triclinic GeMn2O12Si4 (P-1, no. 2) by r2SCAN+U+rVV10 -> V/N 12 A^3/atom
hexagonal MgO8Rh3Tl2 (P63/mmc, no. 194) by DFT-r2SCAN -> V/N 14 A^3/atom
Ni2SiO4 (Fd-3m) by r2SCAN+U+rVV10 -> V/N 9 A^3/atom [experiment: volume 9.30 Å³/atom (293 K, diffraction)]
Na2CuSb (Cmcm) by r2SCAN+rVV10 -> V/N 24 A^3/atom
orthorhombic Li3Mg6O12TaTi (F222, no. 22) by DFT-r2SCAN -> V/N 10 A^3/atom
monoclinic Cs3N8O8Sc8Zr4 (Cm, no. 8) by r2SCAN+rVV10 -> V/N 14 A^3/atom
monoclinic Cu4I4IrNiPt4Te11 (C2/m, no. 12) by r2SCAN+rVV10 -> V/N 24 A^3/atom
Ta3WCo12 (Im-3m) by DFT-r2SCAN -> V/N 12 A^3/atom